Computed values

- Rb<sub>5</sub>AuSe<sub>3</sub> in P-62m, No. 189, on the lattice of Rb5AgSe3: PBE c<sub>11</sub> 22.19 GPa, c<sub>12</sub> 18.29 GPa, c<sub>13</sub> 0.68 GPa, c<sub>33</sub> 21.31 GPa, c<sub>44</sub> -2.18 GPa
- Sb2Te3, sheet: PBEsol a 4.237 Å, mean nearest-neighbour distance 3.012 Å, thickness excluding van der Waals radii 7.342 Å
- rhombohedral BaTiO3 in R3m: GLLB-SC m<sub>e</sub>* 1.20 m_0 [observed: BaTiO3 (P4mm): electron mass = 6.5 m_e (n-type)]
- GaAl<sub>2</sub>Bi<sub>3</sub> in P3m1, No. 156, on the lattice of GaAl2Sb3: PBEsol c<sub>44</sub> 19.27 GPa
- In<sub>2</sub>Al<sub>2</sub>P<sub>3</sub>As in Pmm2, No. 25: WC volume per atom 23.7 Å³ per atom
- HfSeTe, sheet: RPBE EA 4.61 eV
- KTlI2 in P-3m1: SevenNet-l3i5 (machine-learned potential) lowest zone-center optical phonon frequency (negative if imaginary) 32.36 cm⁻¹
- Cu4AlVO8 in P2/m: LDA net magnetization 0.00 μB/atom
- Ga<sub>6</sub>PAs<sub>2</sub>Sb<sub>3</sub> in Pm, No. 6, +0.5% uniaxial strain along [010]: PET-OMat-S (machine-learned potential) E<sub>strained</sub> − E<sub>unstrained</sub> 0.162 meV per atom, applied uniaxial stress (σ > 0 for tension) 0.402 GPa
- WMoSSe<sub>3</sub> in P3m1, No. 156: HSE06 calculated electronic band gap 1.25 eV
- RhCd<sub>2</sub> in P4/mmm, No. 123, +1.6% biaxial strain in the (001) plane, other dimensions held: MACE-MPA-0 (machine-learned potential) E<sub>strained</sub> − E<sub>unstrained</sub> 4.620 meV per atom, average in-plane stress (tensile positive) 2.031 GPa
- LiAlSe2 in R3m: r²SCANh calculated smallest valence-to-conduction band gap at the same k-point 1.934 eV [observed: LiAlSe2 (Pna21): band gap = 3.6 eV (powder, optical band gap)]
- CoNi<sub>2</sub>CuAl<sub>4</sub> in Pmmm, No. 47: PET-OMat-S (machine-learned potential) lowest zone-center optical phonon frequency (negative if imaginary) 109.5 cm⁻¹
- MoSi<sub>3</sub>C<sub>4</sub> in P3m1, No. 156: MACE-MPA-0 (machine-learned potential) incompressibility 187 GPa
- Li2TaPO6 in R-3: HSE06@PBE calculated electronic band gap 5.38 eV
- In<sub>3</sub>P<sub>2</sub>As in Pmm2, No. 25, +2% biaxial strain in the (001) plane: r2SCAN a 4.309 Å, unit-cell parameter b 12.93 Å, c 5.832 Å, ρ<sub>calc</sub> 4.918 g/cm³, mean nearest-neighbour distance 2.589 Å, shortest As–neighbor distance in the first coordination shell 2.637 Å
- CoPt<sub>2</sub>NiSi<sub>4</sub> in Pm, No. 6, -1% biaxial strain in the (010) plane: TPSS calculated electronic band gap 0.00 eV
- TaGeSi in I4mm, No. 107, +1% uniaxial strain along [110]: PBE a 3.361 Å, c 8.367 Å, ρ<sub>calc</sub> 9.898 g/cm³, mean nearest-neighbour distance 2.733 Å, shortest Si–neighbor distance in the first coordination shell 2.721 Å, first-shell Si bond distance (max.) 2.837 Å
- Nb4VN5 in R-3m: PET-OMat-S (machine-learned potential) lowest zone-center optical phonon frequency (negative if imaginary) -86.49 cm⁻¹
- Sr<sub>2</sub>HfMnO<sub>6</sub> in P4/mmm, No. 123: PBEsol (remark: not the ground state) largest local spin magnetic moment μ<sub>spin</sub> 2.788 μB
- alpha-Zr: PBE (remark: without LO-TO splitting) ω<sub>max</sub>(Γ) 146 cm⁻¹
- WNbS4 in P-6m2: PBE+D3(BJ) volume per atom 18.0 Å³ per atom
- Zr<sub>2</sub>VN<sub>3</sub> in Immm, No. 71: SevenNet-l3i5 (machine-learned potential) incompressibility 256 GPa
- NiSBr, sheet: PBEsol mean nearest-neighbour distance 2.274 Å, thickness excluding van der Waals radii 5.316 Å, a 3.338 Å, unit-cell parameter b 4.583 Å, average distance from the Ni site to its 6 nearest neighbors 2.313 Å